- Tl2ZrBr6 (R-3): r2SCAN+rVV10 a-axis lattice constant 7.467 Å, lattice parameter c 17.75 Å, density 5.692 g/cc, avg. NN distance r_NN 2.783 Å, mean Tl–neighbor distance (9 nearest neighbors) 3.567 Å
- Mo2 Te8 Ti1 W1 (Pmm2), under an applied pressure of 1.5 GPa: r2SCAN+rVV10 a-axis lattice constant 3.555 Å, lattice constant b 13.64 Å, lattice parameter c 6.189 Å, density 7.992 g/cc, avg. NN distance r_NN 2.719 Å, shortest center-to-vertex distance in the W coordination polyhedron 2.720 Å
- Ba1 Cu1 La1 O4 (I4mm), +2% isotropic strain within the (001) plane: DFT-r2SCAN a-axis lattice constant 3.988 Å, lattice parameter c 12.54 Å, density 6.723 g/cc, avg. NN distance r_NN 2.143 Å, shortest center-to-vertex distance in the Cu coordination polyhedron 1.958 Å, perpendicular strain ε_⊥ along the (001) normal -2.293 %
- Ag1 Ca8 Pd3 (P422): DFT-r2SCAN (remark: doubtful: the k-mesh, or the interpolation on it, may be too coarse) a-axis lattice constant 7.182 Å, lattice parameter c 6.618 Å
- zinc-blende InP (F-43m): DFT-r2SCAN a-axis lattice constant 5.907 Å, density 4.699 g/cc, avg. NN distance r_NN 2.558 Å, mean In–neighbor distance (4 nearest neighbors) 2.558 Å; vs experimental value: a = 5.869 Å (sphalerite, 298 K), density = 4.787 g/cm³ (300 K)
- costibite CoSbS (Pmn2₁): DFT-r2SCAN a-axis lattice constant 3.625 Å, lattice constant b 4.844 Å, lattice parameter c 5.817 Å, density 6.919 g/cc, avg. NN distance r_NN 2.350 Å; vs experimental value: a = 3.608, b = 4.873, c = 5.852 Å (diffraction, on the paper's own axes), density = 6.87 g/cm³ (marcasite type, 298 K, ordered, mineral costibite, X-ray density)
- Ge1 W1 (P2₁3): DFT-PBEsol a-axis lattice constant 4.951 Å, density 14.03 g/cc, avg. NN distance r_NN 2.487 Å, shortest center-to-vertex distance in the Ge coordination polyhedron 2.487 Å, maximum first-shell bond length around germanium 3.057 Å
- As1 B1 Si2 (I-42d), -0.75% isotropic strain within the (001) plane: DFT-HSE06 a-axis lattice constant 5.038 Å, lattice parameter c 10.08 Å, density 3.685 g/cc, avg. NN distance r_NN 2.106 Å, shortest center-to-vertex distance in the As coordination polyhedron 2.378 Å, maximum first-shell bond length around arsenic 2.378 Å
- Ga2Te5 (I4/m): DFT-r2SCAN a-axis lattice constant 8.148 Å, lattice parameter c 6.919 Å, density 5.620 g/cc, avg. NN distance r_NN 2.707 Å, shortest center-to-vertex distance in the Te coordination polyhedron 2.651 Å, maximum first-shell bond length around tellurium 3.041 Å; vs experimental value: a = 7.913, c = 6.848 Å (tetragonal), density = 5.85 g/cm³ (tetragonal, single crystal, directly measured density)
- As3 Ge1 P1 Si1 Zn2 (P1): DFT-r2SCAN a-axis lattice constant 5.572 Å, lattice constant b 5.591 Å, lattice parameter c 6.730 Å, density 4.748 g/cc, avg. NN distance r_NN 2.339 Å
- Al1 As1 In1 Sb1 (Pmm2), under an applied pressure of 2 GPa: DFT-r2SCAN a-axis lattice constant 4.259 Å, lattice constant b 4.307 Å, lattice parameter c 6.066 Å, density 5.052 g/cc, avg. NN distance r_NN 2.561 Å, shortest center-to-vertex distance in the Al coordination polyhedron 2.490 Å
- Se4 Sn2 Ta1 Te2 (C2/m), -0.5% isotropic strain within the (001) plane: rVV10 a-axis lattice constant 13.97 Å, lattice constant b 3.801 Å, lattice parameter c 9.686 Å, density 6.472 g/cc, avg. NN distance r_NN 2.725 Å, shortest center-to-vertex distance in the Se coordination polyhedron 2.641 Å